Computed values

| Crystal | Space group | Case | experimental value | Functional | Remark | Result |
|---|---|---|---|---|---|---|
| Mg$_2$Cd$_5$S$_7$ | R3m | - | - | DFT (PBEsol) | - | hole effective mass (harmonic mean over directions) 0.445 mₑ |
| Nb2CrB6 | P6/mmm | - | - | DFT-LDA | - | volume per atom 8.4 Å^3/atom |
| TiCo4Pt | F-43m | -0.5% biaxial strain in the (111) plane | - | PBEsol+DMFT | - | largest paramagnetic-state d-shell local moment at long times 0.633 μ_B; maximum instantaneous local moment of a d shell 1.609 μ_B; QP mass enhancement 1.925 |
| MoTi3S4Se4 | P3m1 | on the lattice of MoSn3S4Se4 | - | rev-vdW-DF2 | - | average nearest-neighbor distance 2.532 angstrom; mean distance between the titanium site and the 6 closest atoms 2.559 angstrom |
| TiP-type HfAs | - | +1% biaxial strain in the (0001) plane | - | DFT-LDA | - | DOS near E$_F$ (about ±0.2 eV) 0.280 states/eV per atom; E$_{strain}$ 2.040 meV/atom; average of the two in-plane principal stresses (tension taken as positive) 1.839 GPa |
| Cu3Au-type PtCu$_3$ | - | -1.5% uniaxial strain along [110] | - | hybrid DFT (HSE06) | - | DOS near E$_F$ (about ±0.2 eV) 0.252 states/eV per atom; E$_{strain}$ 1.637 meV/atom; uniaxial stress σ (positive in tension) -2.603 GPa |
| ordered AlGaS$_{2.5}$Se$_{0.5}$ | C2 | - | - | DFT (r2SCAN) | - | hole effective mass (harmonic mean over directions) 0.649 mₑ |
| fluorite-type PtSn$_2$ | - | -0.75% biaxial strain in the (111) plane | - | DFT (PBEsol) | - | DOS near E$_F$ (about ±0.2 eV) 0.347 states/eV per atom; ⟨v$_F$⟩ 8.686 10⁵ m/s; E$_{strain}$ 1.013 meV/atom; average of the two in-plane principal stresses (tension taken as positive) -0.880 GPa |
| Cr$_4$TiC$_5$ | R$\bar{3}$m | - | - | DFT (r2SCAN) | - | E$_{form}$ -0.17 eV/atom |
| TiRu2Al | P4/mmm | - | - | BLYP | - | DOS near E$_F$ (about ±0.2 eV) 0.592 states/eV per atom; ⟨v$_F$⟩ 4.109 10⁵ m/s |
| SiBi$_4$Se$_7$ | P$\bar{3}$m1 | -3% biaxial strain in the (0001) plane | - | r²SCAN+rVV10 | - | lattice parameter a 3.969 angstrom; c 23.45 angstrom; crystallographic density D$_x$ 7.356 g/cc; average nearest-neighbor distance 2.818 angstrom; minimum first-shell distance around Si 2.736 angstrom; longest Si–X distance (X = first-shell neighbor) 2.736 angstrom |
| V$_3$As$_2$ | P4/m | - | volume = 14.78 Å³/atom (diffraction) | DFT (r2SCAN) | doubtful | volume per atom 15.0 Å^3/atom |